DFT results

MnP-type PtSi by DFT (PBE) (remark: doubtful: it includes the strain energy of another functional's geometry) -> formation energy -0.7 eV/atom; vs experiment: formation enthalpy -120 kJ/mol (298.15 K)
HfZrN2O in Cm by DFT (PBEsol) -> theoretical band gap 1.8 eV
hexagonal Co3Si in P63/mmc by DFT (PBEsol) -> density of states within about 0.4 eV of the Fermi level 1.318 states/eV per atom
PtNiSi in F-43m, (110) surface, 5.9 Å film by DFT (PBE) -> theoretical band gap 0.0 eV; vs experiment: bulk PtNiSi (P-62m): band gap 0 eV (metallic, no gap)
PtTe in R-3m, sheet, 1 layer by r2SCAN+rVV10 -> density of states within about 0.2 eV of the Fermi level 0.543 states/eV per atom
trigonal GeMgNSb in P3m1, neutral nitrogen interstitial, 36-atom supercell, referenced to the pure elements by DFT (PBEsol) -> formation energy 0.9 eV
monoclinic CaMn2O4 in C2/c, neutral vacant manganese site (site 1 of 2), periodic cell with 28 atoms by DFT (PBE) -> net spin moment of the cell 4.998 μB, largest spin moment on one atom 3.503 μB
Ag, (001) film, about 12 Å thick, with Pt for the outermost Ag by revPBE -> density of states within about 0.2 eV of the Fermi level 0.617 states/eV per atom
β-Sn, (110)-oriented surface, 8.4 Å thick by DFT (LDA) -> work function 4.6 eV; vs experiment: Sn (I41/amd): work function 4.38 eV (clean surface in vacuum)
Al2NP in P3m1 by DFT (PBE) -> volume 15 Å³/atom
rhombohedral AgMg in R-3m by PET-MAD-S 1.6 (machine-learned potential) (remark: without LO-TO splitting) -> highest zone-center phonon frequency 221 cm-1
triclinic AlGa5P6 in P1 by PBEsol+D3 -> theoretical band gap 1.5 eV
rhombohedral F4LaRb in R-3m by PBEsol+D3(BJ) (remark: without LO-TO splitting) -> highest zone-center phonon frequency 432 cm-1
trigonal Al5GaP6 in P31m by MACE-MPA-0 (machine-learned potential) -> volume 21 Å³/atom
WMoS4 in P-6m2, Sb substituting for Mo, under +2% of biaxial strain in the (0001) plane, 1 in 4 by PBE+D3(BJ) -> substitution energy 5.2 eV
rhombohedral HfN4Ti2Zr in R-3m by DFT (PBEsol) (remark: doubtful: it includes the strain energy of another functional's geometry) -> formation energy -1.9 eV/atom
Mo2Fe in Fmmm by DFT (PBE) -> volume 14 Å³/atom
α-quartz SiO2 in P3221 by DFT (PBEsol) -> lattice constant a 4.950 Å, lattice constant c 5.442 Å; vs experiment: a = 4.9, c = 5.4 Å (quartz, single crystal)
hcp Pb in P63/mmc by optB88-vdW -> volume 33 Å³/atom; vs experiment: volume 29.31 Å³/atom (diffraction)
orthorhombic ordered Ge0.25Si0.75O2 in Cmmm, neutral germanium-on-silicon antisite (site 1 of 2), periodic cell with 48 atoms by hybrid DFT (HSE06) -> theoretical widest gap near the Fermi level 5.504 eV, theoretical gap between filled and empty levels 5.504 eV
cubic BaH3Li in Pm-3m, neutral vacant lithium site, periodic cell with 40 atoms by DFT (PBEsol) -> mean outward shift of the defect site's first shell of neighbours 0.114 Å, largest shift of a host atom 0.114 Å
trigonal CN2Ti3 in P-3m1, chlorine dopant on a nitrogen site, sublattice concentration 1/8 by MACE-MPA-0 (machine-learned potential) -> substitution energy 3.7 eV
BaSrAlGa7 in Cm by DFT (PBE) -> volume 23 Å³/atom
monoclinic F6K5Rb in C2/m by DFT (r2SCAN) (remark: doubtful) -> hole mass (harmonic mean over directions) 3.041 m_e